{"compound": "FeIr5", "space_group": "Cmmm", "system": "(111) surface plane", "method": "DFT (r2SCAN)", "surface energy per unit area [J/m2]": 2.8}
{"compound": "CoNi", "space_group": "Fd-3m", "method": "DFT (r2SCAN)", "formation enthalpy [eV per atom]": 0.0}
{"compound": "ThNI", "space_group": "Pmmn", "method": "vdW-DF-cx", "magnetization M [μ_B/atom]": 0.0}
{"compound": "Nd2NiHfAs2F4", "space_group": "P3m1", "method": "hybrid DFT (HSE06)", "remark": "4f moments left out", "magnetization M [μ_B/atom]": 0.0}
{"compound": "Co2Sc2Se5", "space_group": "P3m1", "method": "r2SCAN+rVV10", "remark": "the magnetic order is undecided", "magnetization M [μ_B/atom]": 0.0}
{"compound": "Na4Li5Cu5SiTe9", "space_group": "C2221", "system": "(510) surface", "method": "DFT (r2SCAN)", "surface energy per unit area [J/m2]": 0.3}
{"compound": "Sr2Mg12Sn7", "space_group": "I4/mmm", "method": "DFT (r2SCAN)", "formation enthalpy [eV per atom]": -0.4}
{"compound": "Ti2Fe3Si", "space_group": "P63/mmc", "method": "DFT (r2SCAN)", "K_0 [GPa]": 162}
{"compound": "scheelite-type ScVO4", "measured": "ScVO4 (zircon, I41/amd): bulk modulus 178 GPa (300 K, high-pressure powder XRD)", "method": "DFT (r2SCAN)", "K_0 [GPa]": 175}
{"compound": "Hf2V", "space_group": "I4/mcm", "method": "DFT (r2SCAN)", "crystal density [g/cc]": 11.10, "E_coh per atom [eV per atom]": 5.60, "DOS at the Fermi level [per eV per atom]": 1.243}
{"compound": "K3Mg3Co5Ir4O24", "space_group": "P312", "method": "r2SCAN+rVV10", "crystal density [g/cc]": 4.86, "E_hull (compound itself excluded from the hull) [meV atom⁻¹]": 153, "E_coh per atom [eV per atom]": 4.75}
{"compound": "Y2RhSb", "space_group": "Pnma", "method": "DFT (r2SCAN)", "crystal density [g/cc]": 6.54, "E_hull (compound itself excluded from the hull) [meV atom⁻¹]": 120, "E_coh per atom [eV per atom]": 5.07, "DOS at the Fermi level [per eV per atom]": 0.46}